LDA gives tetragonal Ag1 Ir1 Ni6 (P4/mmm, no. 123) a magnetic moment of 0.23 μB per atom. PBEsol gives AgCrRh2 (P4/mmm) a second-order elastic constant C13 of 161.1 GPa, a second-order elastic constant C33 of 285.7 GPa, a second-order elastic constant C44 of 96.06 GPa, a Poisson's ratio (Voigt–Reuss–Hill average) of 0.324, a longitudinal sound speed in the polycrystalline material of 5.463 km s⁻¹ and a polycrystalline transverse sound velocity of 2.788 km s⁻¹. RPA@r2SCAN gives orthorhombic C1 Hf1 Ta2 (Cmmm, no. 65) (Cmmm chemical order, 44% hetero-pairs) an energy per atom referenced to the Cmmm-ordered phase with 67% unlike pairs of 143.0 meV/atom. PBEsol gives tetragonal Ag1 Ca2 Cu1 F2 S2 (P-4m2, no. 115) (constrained to the Sr2AgCuS2F2 lattice) (remark: doubtful) a hole eff. mass (directional harmonic avg.) of 0.820 mₑ. PBEsol gives orthorhombic Cs1 Te5 U1 Zr1 (Pmma, no. 51) (applied [001]–[010] shear of +2.25%) a density of states N(E) averaged over approximately EF ± 0.4 eV of 0.884 states/eV per atom, a spin polarization near the Fermi level of 69.18 %, a maximum local spin moment of 1.783 μB, a strain energy of 0.527 meV/atom and a τ of 0.229 GPa. PBEsol predicts that cubic perovskite LaGaO3 has a conduction-band effective mass of 0.56 mₑ. PBEsol gives trigonal ordered Ga2.5Al0.5BN4 (P3m1, no. 156) (pressure: 12 GPa) a volume of 9.4 Å3/atom. PBEsol predicts that monoclinic Ba1 Hf2 O7 Zr1 (C2, no. 5) has a formation energy from the elements of -3.42 eV/atom. r²SCAN predicts that GaAl2BP4 (Imm2) has a lattice parameter a of 3.808 Å, a length of lattice vector b of 12.43 Å, a unit-cell parameter c of 6.221 Å, a density ρ of 2.915 g/cm³ and an average nearest-neighbor distance of 2.148 Å. r²SCAN predicts that rhombohedral Co4 Si3 Zn1 (R3, no. 146) has a calculated energy gap of 0.00 eV. LDA gives 2H-SiC (P63mc) a B0 of 229 GPa. Experiment gives SiC (phase not stated) a bulk modulus of 227 GPa. HSE06+D3(BJ) predicts that monoclinic C6H6N2OS2 (P2_1, no. 4) (pressure: 1 GPa) has a calculated direct gap Eg,dir of 2.687 eV. PBEsol gives trigonal Ru1 V2 (P-3m1, no. 164) a volume of 13.0 Å3/atom. r²SCAN predicts that triclinic Nb9 S8 (P1, no. 1) (constrained to the V9S8 lattice) has a density of states N(E) averaged over approximately EF ± 0.4 eV of 0.364 states/eV per atom. PBEsol gives SrCaAu2Si2 (P-3m1) a density of states N(E) averaged over approximately EF ± 0.2 eV of 0.676 states/eV per atom. HSE06 predicts that orthorhombic Ca2 O4 Sn1 (Pbam, no. 55) (biaxially strained by +1.5% in the (010) plane) has a longest O bond length in the first coordination shell of 2.524 Å and an out-of-plane strain normal to (010) of -1.438 %. PBEsol gives monoclinic Hg1 Li2 S3 Se1 Si1 (Cm, no. 8) (remark: without LO-TO splitting) a maximum zone-center phonon frequency (no LO-TO splitting) of 520 cm⁻¹. PBEsol+D3(BJ) gives MgCdHg2Te4 (Pmm2) a calculated energy gap of 0.17 eV. r²SCAN gives tetragonal Cr5 Se4 (I4/m, no. 87) (remark: doubtful: a missing or small moment may come from starting with too little spin, or none) a volume of 16.1 Å3/atom. PBEsol gives orthorhombic As2 Cd1 Pb1 (Ama2, no. 40) a volume of 29.6 Å3/atom. MVS predicts that tetragonal C1 O2 (P4_2/mnm, no. 136) (pressure: 2 GPa) (remark: doubtful) has a hole eff. mass (directional harmonic avg.) of 2.629 mₑ. PET-MAD-S 1.6+D3(BJ) (machine-learned potential) predicts that tetragonal Be1 Cd4 S5 (I-4m2, no. 119) has a second-order elastic constant C44 of 26.05 GPa, a Poisson's ratio (Voigt–Reuss–Hill average) of 0.361, a longitudinal sound speed in the polycrystalline material of 4.553 km s⁻¹, a polycrystalline transverse sound velocity of 2.120 km s⁻¹ and a Debye temperature derived from elastic moduli of 252.1 K. PBEsol gives Ta3In2 (R-3m) (at 2 GPa) a volume of 18.5 Å3/atom. rVV10+SOC gives rhombohedral Ag3 Cu1 Se2 (R-3m, no. 166) (remark: doubtful: it includes the strain energy of another functional's geometry) a total-energy difference E − E_R32 of 114.8 meV/atom. WC predicts that Pb2HgS2Te (Cm) has a calculated energy gap of 0.32 eV. PBEsol gives tetragonal Ag4 Ni1 Sc5 (P4/mmm, no. 123) a density of states N(E) averaged over approximately EF ± 0.2 eV of 0.849 states/eV per atom, a Voigt–Reuss–Hill shear modulus of 32.57 GPa, a Hill-averaged Young's modulus of 87.84 GPa, a second-order elastic constant C11 of 132.9 GPa, a second-order elastic constant C12 of 69.32 GPa and a second-order elastic constant C13 of 87.71 GPa. LDA gives BeCd2SeTe2 (Imm2) a calculated direct gap Eg,dir of 0.714 eV. PBEsol predicts that orthorhombic N1 W1 (Pnma, no. 62) has a volume of 10.0 Å3/atom. When N1 W1 (P-6m2) is measured, the volume is 10.23 Å³/atom (diffraction). rev-vdW-DF2 gives SnHfS3Te (P3m1) (on the lattice of SnPtS3Te) a density of states N(E) averaged over approximately EF ± 0.2 eV of 0.312 states/eV per atom. LAK gives TiRhAgSn (F-43m) a volume of 17.6 Å3/atom. HSE12s predicts that tetragonal Mn1 Ni4 Pt3 (P4/mmm, no. 123) (biaxially strained by -1% in the (001) plane) (remark: not the ground state) has a density of states N(E) averaged over approximately EF ± 0.2 eV of 0.305 states/eV per atom, a spin polarization near the Fermi level of -34.68 % and a maximum local spin moment of 4.076 μB. PBEsol predicts that tetragonal Ga1 S4 V2 (I4_1/amd, no. 141) (+2% axial strain in the [110] direction) has a lattice parameter a of 7.070 Å, a unit-cell parameter c of 9.846 Å, a density ρ of 4.048 g/cm³, an average nearest-neighbor distance of 2.321 Å, a minimum distance from V to its nearest neighbors of 2.406 Å and a longest V bond length in the first coordination shell of 2.421 Å.